Simulation summary

* Hf3ZrO [Pm-3m, #221], nitrogen-on-oxygen substitution (NO), 25% N: DFT-PBEsol density of states within about 0.4 eV of the Fermi energy 0.738 states/eV per atom
* okayamalite (Ca2B2SiO7): DFT-PBEsol volume per atom 10.0 A^3/atom [experiment: volume 10.19 Å³/atom (diffraction)]
* HfTi4NbN6 [P4mm], neutral Nb-on-Ti antisite (site 1 of 4), 48-atom cell, from the pure elements: rev-vdW-DF2 (remark: doubtful: it includes the strain energy of another functional's geometry) defect formation energy 1.34 eV
* HfRhSi, (100) film, about 13 Å thick: HISS calculated E_gap 0.00 eV
* La8As5S3 [R-3m, #166]: DFT-HSE06 density of states within about 0.4 eV of the Fermi energy 0.269 states/eV per atom
* tricalcium uranate [R-3, #148], neutral vacancy on the uranium sublattice (VU) (site 1 of 2), 40-atom cell, from the pure elements: DFT-HSE06 (remark: doubtful: it includes the strain energy of another functional's geometry) defect formation energy 23.12 eV
* MoVSe2Te2 [Pm], sheet, 3 layers: rVV10 calculated E_gap 0.00 eV
* Ag8Zn2Ga [C2/m, #12]: r²SCAN+SOC (remark: doubtful: it includes the strain energy of another functional's geometry) ΔHf -0.01 eV atom⁻¹